r²SCAN predicts that CaZn3Ge2 (C2/m) has a volume per atom of 18.6 Å3/atom.
r²SCAN predicts that AgCu5Zn4 (P4/mmm) has a volume per atom of 12.8 Å3/atom.
r2SCAN+rVV10 predicts that Ba6RuPtPd8Au8 (P2) has a volume per atom of 21.1 Å3/atom.
PET-OMat-S (machine-learned potential) gives Cd2Zn4S2Te3Se (C2) a volume per atom of 24.4 Å3/atom.
HSE06 predicts that ordered InCl₀.₆I₀.₄ (C2/m, monoclinic) has a volume per atom of 37.8 Å3/atom.
EAM (force field) gives Ag₅Pt (P4/mmm, tetragonal) a volume per atom of 16.4 Å3/atom.
PET-OMat-S (machine-learned potential) predicts that RhLaMgSi₂ (I-4m2, tetragonal) has a volume per atom of 19.0 Å3/atom.
MACE-MPA-0+D3(BJ) (machine-learned potential) gives tolovkite (IrSbS) (P213) a volume per atom of 18.4 Å3/atom. When IrSbS (Pca21) is measured, the volume is 18.23 Å³/atom (diffraction).
r²SCAN predicts that Cu₂CoSc₃ (P4/mmm, tetragonal) has a volume per atom of 16.5 Å3/atom.
MACE-MPA-0 (machine-learned potential) predicts that In₂Al₂Mo₂Sc (Imm2, orthorhombic) has a volume per atom of 18.5 Å3/atom.
B1WC predicts that ordered Ba₀.₅Sr₀.₅Sn₀.₅Ge₀.₅N₂ (I-4, tetragonal) has a volume per atom of 16.1 Å3/atom.
PBEsol predicts that Sc3Ru2Co (P4/mmm) has a volume per atom of 15.4 Å3/atom.
rev-vdW-DF2 predicts that H₂InCl₅ (P1, triclinic) has a volume per atom of 23.7 Å3/atom.
r2SCAN+rVV10 gives GeO2 (C2/m) a volume per atom of 9.7 Å3/atom. In the lab, GeO2 (P42/mnm) shows a volume of 9.20 Å³/atom (diffraction).
PBEsol gives Ta₂FeBa₃O₉ (P-3m1, trigonal) a volume per atom of 13.4 Å3/atom.
r²SCAN gives Pd₃Ti₃Ge₂Si (P-62m, hexagonal) a volume per atom of 15.2 Å3/atom.